Benchmark for La3Al (Pm-3m)

### Superconducting temperature
| source | value | notes |
|---|---|---|
| r²SCAN | 16 K | calculated |
| isotropic Eliashberg theory in PBEsol | 10.4 K | calculated |
| r2SCAN, by Allen and Dynes formula | 16 K | calculated |
| r2SCAN, by McMillan's formula | 12 K | calculated |
| anisotropic Eliashberg theory in r2SCAN | 15.6 K | calculated |
| isotropic Eliashberg theory in r2SCAN | 16 K | calculated |
| anisotropic Eliashberg theory in PBEsol | 10.5 K | calculated |
| experiment | 6.06 K | roughly, by heat capacity, on a single crystal |

### Debye temperature
| source | value | notes |
|---|---|---|
| DFT-LDA | 203 K | calculated |
| GGA-PBEsol | 204.7 K | calculated |
| r²SCAN | 195.6 K | calculated |
| PET-OMat-S (machine-learned potential) | 184.9 K | calculated |
| MACE-MPA-0 (machine-learned potential) | 210.5 K | calculated |
| PET-OMAD-S (machine-learned potential) | 177.2 K | calculated |
| experiment | 160 K | single crystal, calorimetric, T^3 term of the low-temperature heat capacity in 5 T |

### Density
| source | value | notes |
|---|---|---|
| r²SCAN | 5.95 g/cm³ | calculated |
| GGA-PBEsol | 6.313 g/cm³ | calculated |
| r2SCAN+rVV10 | 6.06 g/cm³ | calculated |
| GGA-PBE | 5.95 g/cm³ | calculated |
| experiment | 5.576 g/cm³ | cubic, X-ray density |